DFT results

Formula  Symmetry  Case  Functional  Remark  Result  experimental value
Ni₄Cu₃  I4/mmm  -  DFT-r2SCAN  -  mean density of states in a window of roughly ±0.2 eV centred on E_F 0.800 states/eV per atom; spin polarisation in the vicinity of the Fermi level -58.98 %; highest spin magnetic moment among all atomic sites 0.601 μB  -
ZrPt2In  P42/mmc  -  DFT-HSE06  -  heat of formation -0.88 eV/atom  -
CsSnF₃  R3c  cell parameters taken from CsPbF₃  HSE06@PBE  -  computed E_g 4.37 eV  -
MnB  Cmcm  +1.6% biaxial strain in the (010) plane  PET-OMat-S (machine-learned potential)  -  E(ε) − E(0) 7.095 meV/atom; mean in-plane stress (negative in compression) 7.917 GPa  -
MgRhCo₂C  P4/mmm  under biaxial strain of +0.75% in the (001) plane  DFT-PBEsol  -  net spin moment 0.20 μB/atom  -
LiFeC₂O₆  R3̄  -  DFT-r2SCAN  not the ground state; doubtful  orientationally averaged effective hole mass (harmonic average) 2.514 m0  -
NaHSe  P2₁/m  -  SevenNet-0+D3(BJ) (machine-learned potential)  -  bulk modulus B 18 GPa  -
Cs₂TlAlCl₆  Fm3̄m  under biaxial strain of +0.75% in the (111) plane  DD-PBE0  -  computed minimum direct band gap 6.452 eV  -
UIrSi  Pnma  under biaxial strain of +0.5% in the (001) plane  DFT-PBEsol  -  net spin moment 0.35 μB/atom  -
PbCd₂SSe₂  Cm  -  DFT (LDA)  without LO-TO splitting  ω_max(Γ) 282 cm⁻¹  -
Na₃In₃Ga₂N₆  P6̄  -  DFT-r2SCAN  -  computed E_g 0.00 eV  -
TaMoCo₁₀  R3̄  -  EAM (force field)  -  lowest optical phonon frequency at Γ (imaginary shown as negative) 72.83 cm⁻¹  -
C₆N₄  P4̄3m  -  rVV10  -  Voigt–Reuss–Hill shear modulus 327.9 GPa; Hill-averaged Young's modulus 731.1 GPa; energy per atom referenced to the P21/c structure -150.7 meV/atom; Poisson's ratio (Voigt–Reuss–Hill average) 0.115; v_L (polycrystal) 15.30 km/s  -
hcp Ti  -  under biaxial strain of +1% in the (112̄0) plane  DFT-r2SCAN  -  mean density of states in a window of roughly ±0.2 eV centred on E_F 0.966 states/eV per atom; mean Fermi speed 2.905 10⁵ m/s; E(ε) − E(0) 1.493 meV/atom; mean in-plane stress (negative in compression) 1.994 GPa  -
YLuH2O2S2  Pm  +2.4% biaxial strain in the (001) plane, other dimensions held  HSE06+BSE  doubtful  exciton binding energy (lowest direct state) 0.553 eV  -
Ti₂SiPTe₂  P4̄m2  -  MS1  doubtful: it includes the strain energy of another functional's geometry  heat of formation -0.69 eV/atom  -
Ti₃IrPdIn₃  P6̄  -  MS-B86bl  doubtful: it includes the strain energy of another functional's geometry  heat of formation -0.52 eV/atom  -
CsMnBr₃  P6₃/mmc  -  BEEF-vdW  not the ground state  highest spin magnetic moment among all atomic sites 4.459 μB  ordered moment = 3.5 μB (CsNiCl3 type, for Mn, 4.5 K)
C₃H₁₂GaN  R3m  under 4 GPa  HSE06+D3  -  mean atomic volume 7.5 Å3/atom  C3H12GaN (R3m) at ambient pressure: volume = 9.78 Å³/atom (150 K, diffraction)
TiMo₆  Fmmm  -  r2SCAN+SOC  -  computed E_g 0.00 eV  -
Pd2Ge  P4/nmm  -1.2% biaxial strain in the (001) plane  DFT-r2SCAN  -  mean atomic volume 15.3 Å3/atom  -
SrInAlS₄  P4/nbm  cell parameters taken from SrGaAlS₄  GW (G0W0 from r2SCAN)  -  computed minimum direct band gap 4.713 eV  -
Sr2HfTiO6  P4/mmm  at 2.5 GPa  GW (G0W0 from r2SCAN)  -  lowest photon energy hν with α ≥ 10 μm⁻¹ 5.003 eV; reflectance R at λ = 589 nm 12.21 %; index of refraction n for 589 nm light 2.075; optical constant k at λ = 589 nm 0.000; index of refraction n for 193 nm light 1.914; optical constant k at λ = 193 nm 0.929  -
CoCu₃C₆N₆  P3̄1m  -  revTPSS  -  orientationally averaged effective hole mass (harmonic average) 1.791 m0  -
Pt₂Cu₂Ga  R3̄m  -  DFT-r2SCAN  -  ρ 14.06 g/cc; average nearest-neighbor distance ⟨d_NN⟩ 2.595 Å; lattice parameter a 2.738 Å; cell length c 32.03 Å; mean Ga-site bond distance (CN = 12) 2.653 Å  -
C₇H₇NO₃S  P1̄  under 2 GPa  DFT (LDA)  -  computed E_g 1.38 eV  -
HfMnCoRh  F-43m  -  PBEsol+SOC  -  net spin moment 1.24 μB/atom  -
LaYSn₂Sb₂O₁₂  P31m  under biaxial strain of +0.75% in the (0001) plane  DFT-HSE06  -  computed minimum direct band gap 3.611 eV  -
Fe₂Ni₇  P6̄2m  -  PET-OMat-S (machine-learned potential)  -  lowest optical phonon frequency at Γ (imaginary shown as negative) 46.97 cm⁻¹  -
Ba₂AuCuAs₂  P6̄m2  under 6 GPa  PBEsol+D3  -  computed E_g 0.00 eV  -
2H-NbSe₂  P6₃/mmc  -  r2SCAN+D3(BJ)  doubtful: a label or description may not fit the structure that was computed  mean atomic volume 22.2 Å3/atom  volume = 21.44 Å³/atom (diffraction)
MnFe₃Co₃Pt  P4mm  -  DFT-HSE06  not the ground state; doubtful: it relaxed to a cell whose proportions differ from the given one's by over 8%  computed E_g 0.00 eV  -